1. KNaSb2S4 (space group P1): r2SCAN+rVV10 volume 25.9 Å³ per atom
2. BaZn2 (space group P6/mmm): DFT (r2SCAN) theoretical band gap 0.00 eV
3. Be5B7 (space group P-43m): DFT (PBE) density 2.41 g/cm³, energy above competing phases -2 meV/atom, cohesive energy 5.22 eV/atom, states at Fermi level 0.09 per eV per atom
4. sodium cyanate (space group R3m): DFT (PBE) formation energy -0.95 eV per atom; vs experiment: formation enthalpy = -405 kJ/mol (298.15 K, critically evaluated thermochemical data)
5. LiCuGa2Se4 (space group I-4): r2SCANh theoretical least direct gap 2.08 eV, density 4.89 g/cm³, energy above competing phases 4 meV/atom
6. CuNiBr4 (space group P21): r2SCAN+U+rVV10 density 5.11 g/cm³
7. BaCu2TiS4 (space group Ama2): DFT (PBE) theoretical least direct gap 1.56 eV
8. Fe3Al2Ge3 (space group P-1): DFT (r2SCAN) largest atomic moment 1.57 μB, magnetisation 0.00 T, lead of parallel spins over the best other order -67 meV per magnetic atom